compound & symmetry & system & theory & remark & V/N [Å^3/atom] & experiment \\
\hline
beta-tridymite SiO2 & P63/mmc & +1.6% biaxial strain in the (10-10) plane & BKS (force field) & - & 17.2 & unstrained SiO2 (P63/mmc): volume 15.23 Å³/atom (diffraction) \\
tungsten molybdenum sulfide WMo3S8 & Pmm2 & - & GFN1-xTB (tight binding) & doubtful: it relaxed to a cell whose proportions differ from the given one's by over 8% & 17.6 & - \\
Bi2MnO2F5 & P-1 & - & PBE+U & - & 13.7 & - \\
In7PAs6 & R3 & - & r²SCAN+D3(BJ) & - & 27.7 & - \\
Ge & P43212 & - & DFT-LDA & - & 19.8 & volume 20.45 Å³/atom (diffraction) \\
tin germanide SnGe3 & R3m & +0.5% biaxial strain in the (0001) plane & GFN1-xTB (tight binding) & - & 26.4 & - \\
Al3B5C & Amm2 & - & PET-OMAD-S (machine-learned potential) & - & 8.4 & - \\
B2 ScRu & Pm-3m & -3.6% uniaxial strain along [001] & GGA-PBE & - & 16.2 & unstrained ScRu (Pm-3m): volume 16.43 Å³/atom (diffraction) \\
scandium gallium aluminum nitride Sc2GaAl3N6 & Cm & -1% uniaxial strain along [001] & GGA-PBEsol & - & 11.7 & - \\
palladium nickel germanide PdNiGe & P63/mmc & - & GGA-PBEsol & - & 13.2 & - \\
LaAlO3 (lanthanum aluminium oxide) & I4/mcm & -3% uniaxial strain along [001] & PET-MAD-S 1.6 (machine-learned potential) & - & 10.6 & unstrained LaAlO3 (Pm-3m): volume 11.11 Å³/atom (diffraction) \\
GaAlAsSb & P3m1 & - & r²SCAN & - & 25.9 & - \\
magnesium zinc sulfide Mg3ZnS4 & R-3m & at 6 GPa & GGA-PBE & - & 16.6 & - \\
RhPt & R-3m & -0.8% biaxial strain in the (0001) plane & GGA-PBE & - & 14.8 & - \\
gallium aluminum phosphide GaAlP2 & P-4m2 & +1.5% biaxial strain in the (001) plane & MACE-MPA-0 (machine-learned potential) & - & 21.1 & - \\
tetragonal zirconium(IV) oxide & - & +2% uniaxial strain along [100] & revPBE & - & 11.9 & unstrained ZrO2 (P42/nmc): volume 11.13 Å³/atom (diffraction) \\